Formula, Symmetry, Method, G [GPa], Elastic modulus [GPa], measured
Cu6BeAl, Fm-3m, DFT-r2SCAN, 44, 121, -
Tm2CuFeO6, P21/c, r²SCAN+U, 64, 172, -
Nb2O3F3, "C2/c, #15", DFT-r2SCAN, 65, 169, -
gold monosulfide, "P2_1/c, #14", r²SCAN+rVV10, 16, 42, -
Fe2O3, C2/m, r²SCAN+U, 61, 162, "Fe2O3 (R-3c): Young's modulus = 228 GPa (298 K); Fe2O3 (hematite, R-3c): shear modulus = 91 GPa (298 K)"
Te8S, "C2, #5", r²SCAN+rVV10, 14, 35, -
Tl2Zn3Se4 (thallium zinc selenide), "Pmc2_1, #26", DFT-r2SCAN, 16, 41, -
SmNiH3 (samarium nickel hydride), "Cmcm, #63", DFT-r2SCAN, 58, 145, -
Cu2V2O7, Pnma, r²SCAN+U, 29, 73, -
Fe-Co-Ni-Al compound Fe2Co2NiAl, "P-3m1, #164", DFT-r2SCAN, 99, 252, -
Mg3ZnO4, Pm-3m, DFT-r2SCAN, 119, 290, -
Ba9AgCd4Sb9, Pmc21, r²SCAN+rVV10, 21, 53, -
Rb6Ba2Pd, P-3m1, r²SCAN+rVV10, 2, 5, -
Ag-Zn-In compound Ag3Zn2In, "P-3m1, #164", DFT-r2SCAN, 21, 60, -
PtSi2, Pnnm, DFT-r2SCAN, 80, 205, -
Ta9MnFe10Sb10 (tantalum manganese iron antimonide), "Pmm2, #25", DFT-r2SCAN, 86, 220, -
ScZrMo2C4 (scandium zirconium molybdenum carbide), "P-3m1, #164", DFT-PBEsol, 157, 398, -
niobium oxytrifluoride, "Cc, #9", DFT-r2SCAN, 17, 45, -
CaSnN2 (calcium tin nitride), "R-3m, #166", DFT-r2SCAN, 103, 255, -
Pd3BH, R-3c, DFT-r2SCAN, 41, 115, -
HfSi2O3N2, "Pbam, #55", DFT-r2SCAN, 103, 266, -
Mg-Ti-Ru-Sn compound MgTiRuSn, "F-43m, #216", DFT-r2SCAN, 41.7, 114, -
FePt3O6 (iron platinum oxide), "Cmmm, #65", r²SCAN+U, 80, 215, -
AuZn2, Pnma, DFT-r2SCAN, 32, 86, -